First-principles data

At the PET-OMat-S (machine-learned potential) level, C1 N3 Ti4 in No. 12 (-1.2% biaxial strain parallel to (001)) shows an average volume per atom of 9.6 Å^3/atom. At the MACE-MPA-0 (machine-learned potential) level, Ba2 Sn1 Te4 in No. 139 (remark: without LO-TO splitting) shows a highest phonon wavenumber at q = 0 (without LO–TO splitting) of 137 cm⁻¹. According to DFT-PBEsol, O2 Si1 in No. 33 (uniaxial strain ∥ [001]: +1.6%) has a length of lattice vector a of 5.078 Å, a unit cell dimension b of 7.050 Å, a unit-cell parameter c of 5.120 Å, a mass per unit volume of 2.177 g cm⁻³, a mean nearest-neighbour distance of 1.618 Å and a d_min(O–first shell) of 1.618 Å. In the lab, unstrained O2 Si1 (hexagonal quartz-like) shows a density of 2.65 g/cm³. According to DFT-r2SCAN, Ge5 S1 Te4 in No. 139 (remark: doubtful: the gap is so narrow that the bands may be crossed or inverted) has a calculated bandgap energy of 0.11 eV. At the SCAN level, Ge2 Se1 Te1 in No. 166 shows an average volume per atom of 24.1 Å^3/atom. At the DFT-PBEsol level, NiAs-type CrSb (ferromagnetic) shows a net magnetization of 1.38 μB/atom. At the DFT (LDA) level, SrNbO2Se in P4/mmm shows an average DOS within approximately ±0.2 eV of the Fermi level of 0.302 states/eV per atom, a Hill shear modulus of 59.63 GPa, a Young's modulus (Voigt–Reuss–Hill average) of 155.9 GPa, a C11 of 334.2 GPa, a C12 of 129.5 GPa and a C13 of 30.97 GPa. According to DFT-PBE, La1 Mg1 O4 Sc1 in No. 107 (at a pressure of 4 GPa) has an average volume per atom of 12.4 Å^3/atom. At the PET-OMat-S (machine-learned potential) level, B2 YZn in No. 221 shows a ΔEf of -0.37 eV per atom. Experiment gives YZn (Pm-3m) a formation enthalpy of -89.7 kJ/mol (give or take 0.023, extrapolated from higher temperatures, at 298 K, from the vapour pressure of zinc). At the LAK level, MgOsO3 in R-3 shows an average DOS within approximately ±0.2 eV of the Fermi level of 0.568 states/eV per atom. According to r²SCAN+D4, NaCl-type CsCl (remark: without LO-TO splitting) has a highest phonon wavenumber at q = 0 (without LO–TO splitting) of 103 cm⁻¹. Measurements on CsCl (Pm-3m) find a highest zone-centre phonon of 101 cm⁻¹ (film, far-infrared transmission). At the DFT-PBEsol level, CrB-type CuZr shows a ΔEf of -0.14 eV per atom. According to PW91, Mo2GeSi3 in Amm2 (remark: doubtful: it includes the strain energy of another functional's geometry) has a ΔEf of -0.33 eV per atom. According to DFT-PBE, NaLiCu2Te2 in P-3m1 has a ΔEf of -0.51 eV per atom. According to PET-OMat-S (machine-learned potential), Mo1 N3 Nb1 Ti1 in No. 38 has an average volume per atom of 10.3 Å^3/atom. According to PET-MAD-S 1.6 (machine-learned potential), K5 Rb1 S6 in No. 38 (-4.5% biaxial strain parallel to (100)) has an average volume per atom of 29.7 Å^3/atom. According to rSCAN, Nb2VN3 in P-6m2 (+1.2% biaxial strain in the (0001) plane) has an average DOS within approximately ±0.4 eV of the Fermi level of 0.180 states/eV per atom. According to HSE03, Si1 Sn3 in No. 156 (remark: doubtful: the step to a band edge, which was taken from another method's bands, may not hold here) has a calculated bandgap energy of 0.18 eV. At the DFT (LDA) level, Ga4C3 in R-3m (remark: doubtful: it includes the strain energy of another functional's geometry) shows a ΔEf of 0.53 eV per atom. According to DFT-PBEsol, Ge7 Si3 in No. 160 (+1.5% biaxial strain parallel to (0001)) has a length of lattice vector a of 4.024 Å, a unit-cell parameter c of 48.27 Å, a mass per unit volume of 4.363 g cm⁻³, a mean nearest-neighbour distance of 2.429 Å, a d_min(Si–first shell) of 2.405 Å and a longest Si–X distance (X = first-shell neighbor) of 2.445 Å. According to GLLB-SC, Cl4 Ti1 in No. 13 (remark: doubtful) has a me* of 4.37 m_0. According to DFT (LDA), Bi1 O3 Sc1 in No. 156 has a mass per unit volume of 7.859 g cm⁻³, a mean nearest-neighbour distance of 2.188 Å, a length of lattice vector a of 3.543 Å, a unit-cell parameter c of 5.867 Å and an average of the 8 shortest interatomic distances from the Bi site of 2.524 Å. According to SCAN, cubic perovskite CsCaCl3 has a Poisson's ratio νH in the Hill approximation of 0.261, a longitudinal acoustic velocity (polycrystalline average) of 4.166 km/s, a S-wave velocity of the polycrystalline material of 2.368 km/s and an elastic Debye temperature θD of 248.9 K. At the DFT-PBEsol level, KLiSnN2 in P-4m2 (+1% biaxial strain in the (100) plane, other dimensions held) shows a mean nearest-neighbour distance of 2.250 Å, a d_min(Li–first shell) of 2.105 Å and a longest Li–X distance (X = first-shell neighbor) of 2.117 Å.